Calculated properties

At the SCAN level, the (110) facet of zincblende InSb (13.9 Å thin film) (remark: doubtful: it includes the strain energy of another functional's geometry) shows an E_surf of 0.5 J/m².
At the PET-OMat-S (machine-learned potential) level, the (112̄0) facet of TaP (No. 187) (9.9 Å thin film) shows an E_surf of 2.4 J/m².
At the GGA-PBEsol level, Zr₂LaNaO₆ (No. 44) shows a calculated width of the largest electronic gap close to E_F of 3.782 eV and a calculated energy of the lowest unoccupied state relative to the highest occupied state of 3.782 eV.
According to PBE+D3, a freestanding sheet of GaIn₃TeSe₃ (No. 8) (number of layers: 2) (remark: doubtful) has an ionization potential (IP) of 5.6 eV.
At the r²SCAN+SOC level, L12 Al₃Ce (remark: doubtful: it includes the strain energy of another functional's geometry) shows a ΔE_f of -0.4 eV per atom.
According to GGA-PBEsol, the (110) facet of ordered TiGa₀.₅Al₀.₅ (No. 47) (4.6 Å thin film) (remark: doubtful: it includes the strain energy of another functional's geometry) has an E_surf of 1.9 J/m².
According to GGA-PBE, PtSrSi (No. 198) has a lattice parameter a of 6.556 Å. Measurements on it find a = 6.485 Å.
At the SevenNet-0 (machine-learned potential) level, NaLiO8Cl2 (Amm2) (remark: doubtful: the cell and its end members may not have kept one structure) shows a mixing enthalpy with respect to Cmcm NaO₄Cl and Cmcm LiO₄Cl of 12.90 meV atom⁻¹.
According to r²SCAN+D3(BJ), a freestanding sheet of ordered MoS₁.₅Te₀.₅ (No. 8) (number of layers: 2) has an ionization potential (IP) of 5.3 eV.
At the r²SCAN+D3(BJ) level, zincblende BSb shows a G_H of 92.44 GPa, a Hill-averaged Young's modulus of 215.1 GPa, a C11 of 200.8 GPa, a C12 of 59.53 GPa, a C44 of 110.7 GPa and a Poisson's ratio from the Hill-averaged bulk and shear moduli of 0.164.
According to GGA-PBEsol, the (010) facet of Ti₄CN₃ (No. 12) (6.0 Å thin film) has an E_surf of 3.3 J/m².
At the GGA-PBEsol level, a neutral Si vacancy in WGeSi (I4mm) (27-atom cell, from the pure elements) shows an E_f of 2.1 eV.
At the GGA-PBEsol level, D03 WTa₃ shows a volumetric mass density of 17.66 g/cm³, an average distance from each atom to its closest neighbor of 2.810 Å, a lattice parameter a of 6.490 Å, an average bond length from W to its 8 closest atoms of 2.810 Å and an average bond length from Ta to its 8 closest atoms of 2.810 Å.
At the MACE-MPA-0 (machine-learned potential) level, Si_Ga (site 1 of 4) in Ga₄TeSe₂S (No. 156) (substitution level 1/16) (remark: doubtful: it includes the strain energy of another functional's geometry) shows a substitution energy E_sub of 0.7 eV.
At the GGA-PBEsol level, the (112̄0) facet of ZrHf₂Lu (No. 187) (6.4 Å thin film) shows an E_surf of 1.7 J/m².
According to PET-MAD-S 1.6 (machine-learned potential), Zn₃MgSi₄N₈ (No. 1) has a G_H of 119.2 GPa, a Hill-averaged Young's modulus of 296.8 GPa, a max. Γ phonon freq. (computed cell) of 933.4 cm⁻¹, a mixing enthalpy with respect to Pna21 ZnSiN₂ and Pna21 MgSiN₂ of -1.357 meV atom⁻¹, a Poisson's ratio from the Hill-averaged bulk and shear moduli of 0.244 and a polycrystalline longitudinal elastic wave velocity v_l of 8.895 km/s.
According to rigid-ion Morse (force field), the (010) surface of MgZnO2 (Cmmm) (15.4 Å film) has an E_surf of 2.9 J/m².
At the GGA-PBE level, V_Sb⁰ in Al₃AsSb₂ (No. 44) (30-atom supercell, elemental reference states) (remark: doubtful: it includes the strain energy of another functional's geometry) shows an E_f of 2.9 eV.
According to GGA-PBEsol, Al_Pb (site 1 of 4) in Pb₃S₂Se (No. 164) (substitution level 1/18) has a calculated width of the largest electronic gap close to E_F of 0.362 eV and a calculated energy of the lowest unoccupied state relative to the highest occupied state of 0.000 eV.
At the GGA-PBEsol level, ZnCdSeTe (No. 160) shows a calculated energy band gap of 0.5 eV.
At the DFT-LDA level, the (101̄1) facet of alpha-MoB₂ (4.1 Å thin film) shows a work function φ of 5.2 eV.
At the r²SCAN level, the (112̄0) facet of LiCsS (No. 194) (8.5 Å thin film) shows an ionization potential (IP) of 3.8 eV.
At the PBE+D2 level, the (101̄0) facet of hexagonal LiI (11.9 Å thin film) (remark: doubtful: it includes the strain energy of another functional's geometry) shows an E_surf of 0.2 J/m².
At the DFT-LDA level, the (110) surface of RuNi (P4/mmm) (9.1 Å film) (remark: doubtful: it includes the strain energy of another functional's geometry) shows an E_surf of 3.1 J/m².
At the PBE+D3(BJ) level, a neutral Te vacancy (6-fold site) in Sb2Te3 (R-3m) (35-atom cell, Sb-rich) shows an E_f of 1.8 eV.
At the PBE+D3(BJ) level, V_Li⁰ in GaLiS₂ (No. 160) (supercell of 28 atoms) shows a net spin magnetization integrated over the cell of 0.998 μB and a maximum site-projected spin moment of 0.159 μB.
According to GGA-PBEsol, the (100) facet of ordered NiGe₀.₅Si₀.₅ (No. 31) (6.7 Å thin film) has an average distance from each atom to its closest neighbor of 2.273 Å, a separation of the film's two opposite outermost atomic planes of 5.128 Å and a shortest nearest-neighbor distance of 2.226 Å.
According to GGA-PBE, Al₂NP (No. 8) (-2.25% biaxial strain in the (101̄0) plane, indexed on the ordered cell) has a lattice parameter a of 6.138 Å, a b-axis lattice constant of 3.411 Å and a length of lattice vector c of 5.664 Å.
At the GGA-PBE level, a neutral Te-on-Se antisite in Pb2SeTe (R-3m) (32-atom cell, from the pure elements) shows an E_f of 0.4 eV.
At the GGA-PBEsol level, the (112̄0) facet of silver subfluoride (Ag₂F) (No. 164) (5.9 Å thin film) shows an average distance from each atom to its closest neighbor of 2.410 Å, a separation of the film's two opposite outermost atomic planes of 4.456 Å and a shortest nearest-neighbor distance of 2.400 Å.
According to GGA-PBEsol, PtRh₃ (No. 221) has a density of electronic states g(E) within roughly 0.4 eV on either side of the Fermi level of 1.487 states/eV per atom, a direction-averaged Drude plasma frequency of 9.237 eV, a directionally averaged resistivity–mean free path product of 3.402 10⁻¹⁶ Ω m² and an enthalpy of mixing ΔH_mix with respect to pure Fm3̄m platinum and Fm3̄m rhodium of -15.86 meV atom⁻¹.
At the GGA-PBEsol level, Ge_Sb in C1b MnNiSb (12.5% Ge-doped) shows a density of electronic states g(E) within roughly 0.4 eV on either side of the Fermi level of 0.304 states/eV per atom, a spin polarisation of the electronic states near the Fermi level of 69.32 %, a net spin magnetization integrated over the cell of 31 μB and a maximum site-projected spin moment of 3.615 μB.